Crystal  Space group  Case  Theory  Remark  Result  experiment
InPtPd$_2$  P4/mmm  -  PBEsol  -  E$_f$ -0.4 eV/atom  -
Sc$_2$ZrAuCu$_2$Al$_3$  Amm2  -  HSE06  -  cell volume per atom 17 Å³ per atom  -
YNbO4  C2/m  -  PBEsol  -  calculated band gap 3.4 eV  YNbO4 (C2/c): band gap = 4.1 eV (powder, absorption edge and luminescence excitation)
Sr$_2$AgAs  Fm$\bar{3}$m  -  HSE06  -  calculated minimum direct energy gap 0.518 eV  -
RbNa2H2F  I4/mmm  -  SevenNet-l3i5 (machine-learned potential)  -  lowest ω$_{opt}$(Γ) (< 0 if imaginary) -279.6 cm^-1  -
BaZrS$_3$  C2/m  -  r²SCAN  -  harmonic mean of the directional hole effective masses 0.553 m₀  -
LaCu$_2$Zn$_2$B  P4/mmm  -  PBEsol  -  polycrystalline Poisson's ratio ν (Hill average) 0.324; polycrystalline longitudinal elastic wave velocity v$_l$ 4.741 km/s; v$_t$ (polycrystal) 2.417 km/s; θ$_D$ from elastic constants 324.5 K  -
beryllium silver titanium sulfide (BeAg2TiS4)  I-42m, No. 121  -3% uniaxial strain along [100], other dimensions held  r²SCAN  -  lowest ω$_{opt}$(Γ) (< 0 if imaginary) 44.07 cm^-1  -
MgHg$_3$S$_3$Se  R3m  in the unit cell of CdHg$_3$S$_3$Se  HSE06  -  calculated band gap 0.5 eV  -
TiWS2Te2  P-6m2  -  rVV10  -  E$_f$ -0.6 eV/atom  -
Zr$_2$Sn$_2$PtS$_{10}$  P$\bar{3}$m1  at 1.5 gigapascals  r2SCAN+D3(BJ)  -  lowest ω$_{opt}$(Γ) (< 0 if imaginary) 19.51 cm^-1  -
ordered Ti$_{0.75}$Hf$_{0.25}$Al$_2$  P3m1  -  PBEsol  -  electronic density of states near the Fermi level (within about 0.4 eV) 0.471 states/eV per atom; G$_{VRH}$ 88.15 GPa; E$_{Hill}$ 212.2 GPa; C11 251.9 GPa; C12 51.25 GPa; C13 59.73 GPa  -
NiAu4Ag  P4/mmm  +3% shear strain between [100] and [001]  r²SCAN  -  mean NN distance 2.743 angstrom; shortest Ni nearest-neighbour distance 2.619 angstrom; maximum distance from Ni to its first-shell neighbors 2.903 angstrom  -
Y$_6$Cu$_2$AlIn$_3$  I4mm  -  PBEsol  without LO-TO splitting  highest Γ-point phonon frequency 234 cm^-1  -
LaMnAsO$_6$  P312  in the unit cell of LaMnSbO$_6$  r²SCAN  -  lowest ω$_{opt}$(Γ) (< 0 if imaginary) 101.2 cm^-1  -
LiMgCuSn  F$\bar{4}$3m  -  PET-OMAD-S (machine-learned potential)  -  E$_f$ -0.3 eV/atom  -
Hf2VCN2  Cm  on the lattice of Nb2VCN2  PBEsol+DMFT  -  maximum long-time d-shell magnetic moment in the paramagnetic phase 0.282 μB; largest equal-time local magnetic moment of any d shell 1.704 μB; quasiparticle mass renormalisation 1.157  -
La$_2$ZnSi  Fm$\bar{3}$m  -  MACE-MPA-0 (machine-learned potential)  without LO-TO splitting  highest Γ-point phonon frequency 182 cm^-1  -
CdSn4S5  R-3m  -  r²SCAN  -  E$_f$ -0.5 eV/atom  -
Ti2V3CN4  P-6m2  -  rev-vdW-DF2  -  total magnetic moment per atom 0.1 μB per atom  -
Ba$_2$AlTaO$_6$  Fm$\bar{3}$m  -  HSE06  -  a-axis lattice constant 7.956 angstrom; crystallographic density D$_x$ 7.630 g/cm³; mean NN distance 2.146 angstrom  -
Ni$_4$Al  I4/m  -  r²SCAN  -  electronic density of states near the Fermi level (within about 0.4 eV) 1.280 states/eV per atom  -
Ge$_2$N$_2$O  Cmc2$_1$  uniaxially strained by +3% along [010], zero transverse strain  r²SCAN  -  calculated minimum direct energy gap 3.298 eV  -
Co$_2$NiSi$_3$P$_6$  C2  -  MACE-MPA-0 (machine-learned potential)  -  v$_t$ (polycrystal) 2.517 km/s; θ$_D$ from elastic constants 332.5 K  -